Calculated properties

We ran r²SCAN+rVV10 on Zr3N3ICl3 [P-1, No. 2] and found that its mean atomic volume is 22.1 A^3/atom. We ran r²SCAN+U on V3Rb2Fr2F10 [I4/mmm, No. 139] and found that its formation energy from the elements is -2.99 eV atom⁻¹. When AgPdSe2O8 [P-1, No. 2] is calculated with r²SCAN, the maximum on-site magnetic moment is 0.56 μB, the magnetization is 0.00 T and the energy change from FM to the most stable non-FM ordering is -5 meV per magnetic atom. We ran HSE06 on Y2RbAsS2 [P-3m1, No. 164] and found that its calculated energy gap is 1.33 eV. When Rb3Mn4CuP4 [I4/mmm] is calculated with r²SCAN, the mean atomic volume is 23.0 A^3/atom. When RhSi3P3 [R3m] is calculated with HSE06, the calculated energy gap is 1.06 eV. When MnCa2P2 [Ibam, No. 72] is calculated with PBE, the mean atomic volume is 21.8 A^3/atom. When Ba3Mg6Pt2Cu4 [I4/mmm] is calculated with r²SCAN, the calculated energy gap is 0.00 eV. We ran r²SCAN on CrCuSrF7 [Imma, No. 74] and found that its mean atomic volume is 13.9 A^3/atom. When Na2UF6 [P21/c] is calculated with r²SCAN+U, the mean atomic volume is 15.8 A^3/atom. In experiments on Na2UF6 (P3), the volume is 13.01 Å³/atom (diffraction). We ran r²SCAN+rVV10 on Nb9Se [P4/nmm, No. 129] (spin polarization neglected) and found that its volumetric mass density is 8.33 g/cm³, its cohesive energy per atom is 6.55 eV atom⁻¹ and its N(EF) is 1.07 per eV per atom. When TiRbCl3 [P-6m2, No. 187] is calculated with PBE, the maximum on-site magnetic moment is 0.70 μB, the magnetization is 0.00 T and the energy change from FM to the most stable non-FM ordering is -4 meV per magnetic atom.